Q: What does revPBE give for Pb₇O₄(BO₃)Br₃ (space group C2/c) (remark: it relaxed far from the starting structure)?
A: The volume per atom is 25.2 Å³/atom.
As measured, Pb7O4(BO3)Br3 (C2/c) has a volume of 21.17 Å³/atom (293 K, diffraction).

Q: What does PBE0 give for lutetium nickel borocarbide (space group I4/mmm)?
A: The Debye temperature θD is 450 K.
Experiment gives it a Debye temperature of 360 K (calorimetric, specific heat).

Q: What does r2SCAN0 give for La₄FeSb₂Se₁₀ (space group Pbcm) (lattice parameters and atomic positions from r2SCAN+rVV10)?
A: The calculated energy gap is 2.61 eV.

Q: What does r²SCAN give for tin tetrafluoride (space group I4/mmm)?
A: The E_form is -2.62 eV atom⁻¹.
When it is measured, the formation enthalpy is -1188 kJ/mol, or -2.463 eV/atom (298.15 K).

Q: What does B3LYP give for Ruddlesden–Popper Sr₃Ti₂O₇ (space group I4/mmm)?
A: The volume per atom is 13.2 Å³/atom.
When it is measured, the volume is 12.92 Å³/atom (diffraction).

Q: What does rev-vdW-DF2 give for rhodochrosite (manganese(II) carbonate) (space group R3̄c)?
A: The calculated energy gap is 2.19 eV.

Task: estimate the r2SCANh result for A15 Ti3Ir (space group Pm-3n).
Answer: magnetic moment 0.32 Bohr magnetons per atom

Q: What does r2SCAN+D3 give for double perovskite barium magnesium tungstate?
A: The cell length a is 8.085 angstrom.
Measurements on it find a = 8.101 Å (single crystal, 100 K, single-crystal X-ray diffraction).

Task: estimate the GGA-PBE result for B2 TiCo (space group Pm-3m).
Answer: bulk modulus B 168 GPa
Measurements on it find a bulk modulus of 154 GPa.

Q: What does RPBE give for EuRu₄Sb₁₂ (space group Im3̄)?
A: The magnetic moment is 0.38 Bohr magnetons per atom.
In experiments on it, the saturation moment per atom is 0.3647 μB (polycrystal, 2.1 K, magnetisation).

Task: estimate the PET-MAD (a learned potential that was trained on r2SCAN), at its own relaxed structure and not DFT's result for TaCl4 (space group C2/m).
Answer: E_form -1.57 eV atom⁻¹
In the lab, it shows a formation enthalpy of -705 kJ/mol (monoclinic, 298 K).

Q: What does r2SCAN+rVV10 give for sodium trititanate (space group P2₁/m) (remark: the highest polar mode's)?
A: The TO phonon frequency at Γ is 917 cm-1.

Task: estimate the GLLB-SC result for perovskite yttrium orthoferrite (geometry optimized at the r²SCAN+U level).
Answer: calculated minimum direct energy gap 5.39 eV
Measurements on it find a band gap of 2.58 eV.

Q: What does PBE+U give for zircon-type dysprosium vanadate?
A: The E_form is -3.20 eV atom⁻¹.

Q: What does AFQMC, under hydrostatic pressure give for wolframite indium niobate (r2SCAN-optimized structure) (remark: in a supercell of 12 atoms, carried to the infinite crystal by the RPA)?
A: The bulk modulus B is 172 GPa.
As measured, it has a bulk modulus of 179 GPa (wolframite).

Task: estimate the r2SCANh result for Mn5Si3-type Zr5Si3 (space group P63/mcm).
Answer: volume per atom 19.2 Å³/atom
When it is measured, the volume is 18.71 Å³/atom (diffraction).

Q: What does SCAN give for P-phase sodium niobium oxide (space group Pbcm)?
A: The volume per atom is 11.8 Å³/atom.
Measurements on it find a volume of 11.89 Å³/atom (diffraction).

Q: What does r2SCAN+D3 give for NaCl-type ytterbium monotelluride?
A: The cell length a is 6.223 angstrom.
In experiments on it, a = 6.357 Å.

Q: What does revPBE give for rhombohedral LaAlO3 (space group R-3c)?
A: The calculated minimum direct energy gap is 4.14 eV.
As measured, it has a band gap of 5.6 eV (perovskite).

Task: estimate the GGA-PBE result for hcp Co (space group P63/mmc).
Answer: volume per atom 10.9 Å³/atom
As measured, Co (P63/mmc) has a volume of 11.08 Å³/atom (diffraction).

Q: What does rVV10 give for K2EuSiSe5 (space group P21/c) (remark: in its own antiferromagnetic order)?
A: The magnetic moment is 0.00 Bohr magnetons per atom.

Q: What does GGA-PBE give for scheelite-type europium(II) tungstate?
A: The volume per atom is 14.6 Å³/atom.

Q: What does MS2 give for WAl₄ (space group Cm)?
A: The magnetic moment is 0.00 Bohr magnetons per atom.

Task: estimate the LDA result for K₃GdF₆ (space group P2₁/c).
Answer: highest Γ phonon frequency (with NAC) 475 cm-1